Simulation summary

Compound	Symmetry	Case	Method	Remark	Result	lab value
orthorhombic RuIrCo6	Pmm2, orthorhombic	-	BEEF-vdW	-	net magnetic moment μ 1.10 Bohr magnetons per atom	-
rhombohedral PbCd4Te5	R3m, rhombohedral	-	vdW-DF-C09	-	m_e* 0.15 m₀	-
trigonal Sb2Te3	P-3m1, trigonal	+2% [1-100] uniaxial strain	r²SCAN+D3(BJ)	-	V/N 33.6 Å^3/atom	unstrained Sb2Te3 (R-3m): volume 31.24 Å³/atom (diffraction)
CH4N2Se	P21212	-	N12	doubtful	hole conductivity effective mass (directional harmonic mean) 1.703 m₀	-
monoclinic FePd2Ni	P2/m, monoclinic	-	PBEsol+DMFT	-	calculated energy band gap 0.00 eV	-
orthorhombic Fe3Co3PdNi5	Pmm2, orthorhombic	at a pressure of 4 GPa	DFT (PBEsol)	-	distance from cobalt to the furthest atom in its first coordination sphere 2.557 angstrom; ΔV/V -1.681 %	-
orthorhombic Mn3FeHg2Al2	Fmmm, orthorhombic	-	DFT (PBEsol)	-	speed of sound (longitudinal, polycrystalline) 4.660 km s⁻¹; transverse acoustic velocity v_T in polycrystalline form 2.572 km s⁻¹; elastic Debye temperature θ_D 350.8 K	-
monoclinic Sn7S5Se2	C2/m, monoclinic	-	DFT (PBEsol)	-	V/N 24.4 Å^3/atom	-
TaPtSi	Pnma	-	DFT (PBEsol)	-	elastic Debye temperature θ_D 320.2 K	Debye temperature 318 K (polycrystal, calorimetric, low-temperature specific heat)
monoclinic La4Ru4AlGa	C2, monoclinic	biaxial ε_∥ = -1.2%, (100) plane	r2SCAN meta-GGA	-	V/N 21.9 Å^3/atom	-
monoclinic InNbO4	Cc, monoclinic	-	SevenNet-0 (machine-learned potential)	-	V/N 12.8 Å^3/atom	InNbO4 (P2/c): volume 11.96 Å³/atom (diffraction)
cubic ScMnPt4	F-43m, cubic	-	SevenNet-0 (machine-learned potential)	-	E_form -0.59 eV per atom	-
monoclinic BiO2	C2/c, monoclinic	biaxial ε_∥ = +1.5%, (100) plane	DFT (PBEsol)	-	calculated direct gap E_g,dir 1.246 eV	unstrained BiO2 (monoclinic, C2/c): optical gap 2.0 eV (powder, UV-Vis diffuse reflectance)
C16H30Si2	P-1	at 0.5 GPa	r²SCAN+D3(BJ)	-	lowest optical phonon frequency at Γ (imaginary shown as negative) 56.40 cm^-1	-
triclinic Cd2Hg4Se3S3	P1, triclinic	-	HSE06 hybrid DFT	-	calculated energy band gap 0.65 eV	-
tetragonal VMo8	I4/mmm, tetragonal	biaxial ε_∥ = +1.6%, (001) plane	r2SCAN meta-GGA	-	lattice parameter along the a axis 9.543 angstrom; lattice parameter c 3.102 angstrom; calculated density 9.624 g/cm³; mean distance to the closest neighbouring atom 2.721 angstrom; shortest V nearest-neighbour distance 2.719 angstrom; distance from vanadium to the furthest atom in its first coordination sphere 2.719 angstrom	-
cubic ZrFe2Sn	Fm-3m, cubic	with the lattice vectors of ZrRu2Sn	WC	-	net magnetic moment μ 0.77 Bohr magnetons per atom	-
tetragonal Sr2MgPd4Sb3	P-4m2, tetragonal	biaxial ε_∥ = +3.6%, (100) plane	r2SCAN meta-GGA	-	density of states within about 0.2 eV of the Fermi energy 0.432 states/eV per atom; half-trace of the in-plane stress tensor (compression negative) 4.560 GPa	-
orthorhombic Pb4Sn3S7	Imm2, orthorhombic	-	DFT (PBEsol)	-	V/N 24.8 Å^3/atom	-
tetragonal Tl2SeCl4Br2	I4/mmm, tetragonal	biaxial ε_∥ = -3%, (001) plane	HSE06 hybrid DFT	-	m_e* 0.54 m₀	-
orthorhombic SbInO3	Pnma, orthorhombic	-	PBEsol+D3	-	calculated direct gap E_g,dir 1.768 eV	-
rhombohedral Cs3KF4	R3m, rhombohedral	-	HSE06 hybrid DFT	-	calculated energy band gap 6.96 eV	-
trigonal InB7P6As2	P3m1, trigonal	biaxial ε_∥ = -1.6%, (0001) plane	DFT-LDA	-	density of states within about 0.4 eV of the Fermi energy 0.107 states/eV per atom	-
monoclinic SrHg2Sn2	P2_1/m, monoclinic	-	PET-OMat-S (machine-learned potential)	-	modulus of rigidity (Hill average) 8.93 GPa; E_VRH 24.88 GPa; Hill-averaged Poisson ratio 0.392; speed of sound (longitudinal, polycrystalline) 2.490 km s⁻¹; transverse acoustic velocity v_T in polycrystalline form 1.048 km s⁻¹; elastic Debye temperature θ_D 114.0 K	-